compound & space group & system & theory & remark & result & experimental value \\
\hline
SrCu2In5 & C2/m, No. 12 & - & r²SCAN & - & unit-cell edge length a 11.57 Å; lattice parameter b 7.798 Å; c 4.391 Å; density ρ 7.135 g/cm^3; average nearest-neighbor distance ⟨dNN⟩ 2.728 Å; cell angle beta (conventional cell) 112.1 deg & - \\
α-Mg2C3 & - & Sr substituting for Mg (Sr_Mg), 1 in every 16 substituted & HSE & - & computed largest eigenvalue gap in the neighborhood of the Fermi level 2.268 eV; computed energy gap between occupied and unoccupied states 2.268 eV & - \\
Y4Au3Zn (110) & P4/mmm, No. 123 & 10.1 Å thick layer & HSE & - & density of states within about 0.2 eV of the Fermi energy 0.658 states/eV per atom & - \\
K2PdNiH6 & P-3m1, No. 164 & - & SG4 & - & density of states within about 0.4 eV of the Fermi energy 0.102 states/eV per atom & - \\
MgCd2STe2 (11-20) & P3m1, No. 156 & 6.6 Å thick layer & SG4 & - & IP 5.5 eV & - \\
TiNb2Si3Ge3 & C2, No. 5 & - & PET-OMat-S (machine-learned potential) & - & E_form -0.4 eV per atom & - \\
CsPbCl2Br & Cmmm, No. 65 & Tl substituting for Pb (Tl_Pb), 1 in every 6 substituted & PBEsol+D3(BJ) & doubtful: it includes the strain energy of another functional's geometry & substitution energy 1.1 eV & - \\
In8P3As2Sb3 & Cm, No. 8 & neutral In vacancy (V_In) (site 8 of 8), 48-atom cell, μi = μi(pure element) & r²SCAN & doubtful: it includes the strain energy of another functional's geometry & defect formation energy 3.6 eV & - \\
Co8Ni & I4/mmm & neutral H interstitial, 27-atom cell, Ni-rich & PET-OMat-S (machine-learned potential) & - & defect formation energy 0.1 eV & - \\
La3YBi3Sb & Amm2, No. 38 & - & GGA-PBEsol & - & cell volume per atom 34 Å^3/atom & - \\
L12 FePd3 & Pm-3m & Re substituting for Pd, 1 in 24 & r²SCAN & doubtful & density of states within about 0.4 eV of the Fermi energy 0.763 states/eV per atom; spin polarization ratio near the Fermi energy -37.97 %; net spin magnetization integrated over the cell 32.56 μB; maximum spin magnetic moment on a single atom 3.485 μB & - \\
ZrTiO4 (001) & P2_1, No. 4 & 5.1 Å thick layer & SCAN & - & computed smallest direct gap 3.131 eV & bulk ZrTiO4 (alloy, Pbcn): band gap = 3.65 eV (diffuse reflectance at room temperature) \\
VWGeSi3 & Amm2 & neutral Ge-on-Si antisite (next to 3 Ge, 2 Si, 2 V and 3 W), 36-atom cell & HISS+SOC & - & density of states within about 0.4 eV of the Fermi energy 0.251 states/eV per atom & - \\
Bi2Ge3O9 & P6_3/m, No. 176 & Br substituting for O (Br_O) (next to 1 Ge), 1 in every 18 substituted & HISS & doubtful & computed largest eigenvalue gap in the neighborhood of the Fermi level 2.284 eV & - \\
Cu5GaAl2 (100) & I4/mmm, No. 139 & 10.5 Å thick layer & N12 & - & density of states within about 0.2 eV of the Fermi energy 0.280 states/eV per atom & - \\
TaMo4S10 & Cm & sheet, 1 layer & SG4 & - & vacuum work function 5.7 eV & - \\